Calculations on FePt2Ni (No. 47) with PBEsol yield a volume of 13 Å³/atom.

With PET-OMat-S (machine-learned potential), we obtain for MoWCu2Rh2 (Imm2) a volume of 14 Å³/atom.

Calculations on TiO2 (No. 194) (P = 4 GPa) with Buckingham (force field) yield a volume of 24 Å³/atom. In the lab, TiO2 (P42/mnm) at ambient pressure shows a volume of 10.39 Å³/atom (300 K, diffraction).

Calculations on TaPd5Si (No. 123) with optB88-vdW yield a volume of 16 Å³/atom.

Calculations on Mn5Ga2Al (No. 139) with PBEsol (remark: not the ground state) yield a volume of 12 Å³/atom.

Calculations on Sr3SnS (No. 221) with HSE06 yield a volume of 36 Å³/atom.

Calculations on TlKS (No. 62) with PET-OMat-S+D3(BJ) (machine-learned potential) yield a volume of 29 Å³/atom.

With AM05, we obtain for ordered Mg0.6Zn0.4S0.4Te0.6 (No. 44) a volume of 27 Å³/atom.

With MS2, we obtain for CdSiH6 (R-3) a volume of 9 Å³/atom.

Calculations on Hf2Zr2N3 (R3m) (+0.8% uniaxial strain along [0001]) with r2SCAN yield a volume of 14 Å³/atom.

With MEAM (force field), we obtain for Co5Ni3 (No. 65) a volume of 11 Å³/atom.

With r2SCAN, we obtain for ordered Ge0.8Sn0.2S0.2Te0.8 (No. 166) a volume of 26 Å³/atom.